Calculated properties

| Crystal | Space group | System | Method | Result | experiment |
|---|---|---|---|---|---|
| tetragonal Rb2Li2SSe | P4mm, #99 | - | HSE06 | calculated band gap 3.68 eV | - |
| cotunnite-type lead dibromide | - | pressure: 2 GPa | PET-OMAD-S (machine-learned potential) | arithmetic mean of the Voigt and Reuss shear moduli 10.03 GPa; isotropic Young's modulus in the Voigt–Reuss–Hill (VRH) scheme 27.49 GPa; ν_VRH 0.371; longitudinal sound velocity vl (polycrystalline) 2.587 km s⁻¹; S-wave velocity of the polycrystalline material 1.172 km s⁻¹; Debye characteristic temperature from elastic data 129.8 K | - |
| baddeleyite-type titania | - | sheared by +3% between the [100] and [010] axes | r2SCAN | static dielectric constant κ 26.4 | unstrained TiO2 (rutile, P42/mnm): static permittivity = 104 |
| orthorhombic ordered Sn0.375Si0.125Ge0.5 | Amm2, #38 | ε_biax = +0.5% in the (100) plane | GFN1-xTB (tight binding) | mean atomic volume 26.1 A^3/atom | - |
| monoclinic ordered Hf0.5Zr0.5S2 | P2/m, #10 | - | r2SCAN+D3(BJ) | lowest ω_opt(Γ) (< 0 if imaginary) 21.29 1/cm | - |
| wolframite indium tantalate | P2/c, #13 | - | SevenNet-l3i5 (machine-learned potential) | mean atomic volume 12.5 A^3/atom | volume = 11.98 Å³/atom (diffraction) |
| tetragonal WTi3C4 | I4/mmm, #139 | - | r2SCAN+SOC | ΔEf -0.85 eV/atom | - |
| trigonal CaInGeH | P3m1, #156 | - | PBEsol | mean atomic volume 19.6 A^3/atom | - |